Computed values

With GGA-PBE, we obtain for the (11-20) surface plane of rhombohedral Ag2In (R3m) (film thickness 7.6 Å) a work function of 4.0 eV.

Calculations on a 2D sheet of orthorhombic GeS (1-layer slab) with DFT-LDA yield an ionization energy of 5.5 eV. As measured, GeS (orthorhombic (GeS-type, Pnma)) has an ionisation energy of 5.7 eV (photoemission).

Calculations on the (111) surface plane of cubic NiAg3 (Pm-3m) (film thickness 11.3 Å) with GGA-PBEsol yield a work function of 4.8 eV.

With GGA-PBE, we obtain for a Zn-on-Co substitution (ZnCo) in fluorite-type CoSi2 (Fm-3m) (on 1 of 8 sublattice sites) a lattice constant a of 5.405 Å, a mean distance from the doped site to its 8 nearest neighbours of 2.472 Å and a change in volume per atom of 2.577 %.

Calculations on the (11-20) surface of Cd2Zn3S3Se2 (R3m) (6.0 Å film) with HSE yield an electron affinity of 3.4 eV.

With GGA-PBEsol, we obtain for cubic Y3ScPt4Bi4 (P-43m) a transverse speed of sound in a polycrystal of 2.043 km/s and an elastic Debye temperature of 235.6 K.

Calculations on an I-on-Se substitution (ISe) (site 2 of 2) in epsilon-InSe (P-6m2) (on 1 of 16 sublattice sites) with DFT-LDA (remark: doubtful: the moment doesn't fit the electron count, so bands are partly filled on this k-mesh) yield a net spin moment of the cell of 0.555 μB and a largest spin moment on one atom of 0.080 μB.

Calculations on a Cl-on-Br substitution (ClBr) in cubic CsK3Br4 (Im-3m) (on 1 of 16 sublattice sites) with GGA-PBE yield a substitution energy of -0.2 eV.

Calculations on Ni2GaSb (Pmn21) with GGA-PBEsol yield a formation energy of -0.3 eV/atom.

With GGA-PBEsol, we obtain for the (100) surface plane of tetragonal Si3CGe2 (I-4m2) (film thickness 5.4 Å) a density of states within about 0.2 eV of the Fermi level of 0.421 states/eV per atom.

Calculations on O substituting for N in Hf3CN2 (P-3m1) (1 in 8) with GGA-PBEsol yield a substitution energy of -1.1 eV.

With GGA-PBE, we obtain for a Ga-on-Si substitution (GaSi) (next to 3 Co, 1 Ni and 6 Si) in trigonal TiCoNiSi6 (P3m1) (Ga doping level: 4.17%) a lattice constant a of 3.697 Å, a lattice constant c of 10.91 Å, a mean distance from the doped site to its 10 nearest neighbours of 2.576 Å and a change in volume per atom of 0.752 %.

With WC, we obtain for a C-on-N substitution (CN) in a sheet of ZrNBr (on 1 of 8 sublattice sites) (remark: doubtful) a net spin moment of the cell of 0.049 μB and a largest spin moment on one atom of 0.021 μB.

Calculations on the (11-20) surface plane of trigonal AlBN2 (P3m1) (film thickness 8.6 Å) with PBEsol+D3(BJ) yield an electron affinity of 2.4 eV.

With GGA-PBEsol, we obtain for an In-on-Mg substitution (InMg) in rhombohedral MgScGaO4 (R3m) (on 1 of 4 sublattice sites) a substitution energy of 4.2 eV.

With DFT-LDA, we obtain for a 2D sheet of monoclinic SnPtS2Se2 (Pm) (3-layer) (remark: doubtful) an electron affinity of 4.8 eV.